crystal, symmetry, system, observed, functional, theoretical VBM–CBM gap [eV]
FrRb2Ag3As2, "R-3m, no. 166", fixed FrRb2Ag3P2 cell, -, HSE06, 1.8
BaTe, Pm-3m, -1% biaxial strain in the (001) plane, -, DD-RSH-CAM, 1.5
Au3Zn2, "Immm, no. 71", fixed Au3Cu2 cell, -, HSE12, 0.0
Mg4Pt3AuAlGa, "P1, no. 1", -, -, optB88-vdW, 0.0
ordered Hg0.8Mg0.2S, "R-3m, no. 166", -, -, HISS, 0.0
TaW2ReP4, "C2, no. 5", -, -, HSE06, 0.0
Zn3STe2, Cc, -, -, HSE06, 2.3
ZrSe2Br2, "C2/m, no. 12", -, -, evGW@r²SCAN, 2.9
SrNa6F8, "R-3, no. 148", -, -, HSE06, 7.7
PtCu3Ag2, "P-3m1, no. 164", -, -, HSE06, 0.0
Sr2ScNbO6, "C2/m, no. 12", applied [001]–[010] shear of +2.4%, -, TASK, 4.0
CdSnAs2, P-4m2, -, "CdSnAs2 (chalcopyrite, I-42d): band gap = 0.26 eV (0 K)", TASK, 0.0
NbNi2Si2, "Fmmm, no. 69", -, -, PBEsol+SOC, 0.0
PdSi2, "Fm-3m, no. 225", fixed NiSi2 cell, -, HSE06, 0.0
ordered In0.2Ga0.8P, "R3m, no. 160", "uniaxially strained by +2% along [0001], zero transverse strain", -, HISS, 2.2
1T-hafnium(IV) sulfide, -, P = 8 GPa, "HfS2 (1T octahedral layered, P-3m1) at ambient pressure: band gap = 1.96 eV", GW (G₀W₀@PBE), 1.1